chalcopyrite-type zinc tin phosphide by revPBE (remark: without LO-TO splitting) -> highest-frequency Γ mode without LO–TO splitting 331 cm-1
zinc-blende GaP in F-43m by MS2 (remark: without LO-TO splitting) -> highest-frequency Γ mode without LO–TO splitting 366 cm-1 [lab value: highest zone-centre phonon = 365 cm⁻¹ (zincblende, quoted experimental phonon frequency)]
lithium hydride in Fm-3m by r2SCAN+D4 (remark: without LO-TO splitting) -> highest-frequency Γ mode without LO–TO splitting 609 cm-1 [lab value: highest zone-centre phonon = 592.4 cm⁻¹]
CuFeS2 in I-42d by B3LYP (remark: without LO-TO splitting) -> highest-frequency Γ mode without LO–TO splitting 339 cm-1
gadolinium orthoferrite in Pnma by optB86b-vdW (remark: without LO-TO splitting) -> highest-frequency Γ mode without LO–TO splitting 559 cm-1 [lab value: highest zone-centre phonon = 640.5 cm⁻¹ (powder, 80 K, Raman)]
spinel ZnGa2O4 in Fd-3m by revTPSS (remark: without LO-TO splitting) -> highest-frequency Γ mode without LO–TO splitting 681 cm-1 [lab value: highest zone-centre phonon = 706 cm⁻¹ (powder, Raman)]
cubic thallium iodide by BEEF-vdW (remark: too near zero to be told from an imaginary frequency; without LO-TO splitting) -> highest-frequency Γ mode without LO–TO splitting 20 cm-1 [lab value: zone-centre TO phonon = 53 cm⁻¹ (CsCl type, infrared absorption)]
ferroelectric sodium nitrite by optB86b-vdW (remark: without LO-TO splitting) -> highest-frequency Γ mode without LO–TO splitting 1309 cm-1 [lab value: highest zone-centre phonon = 1327 cm⁻¹ (powder, Raman)]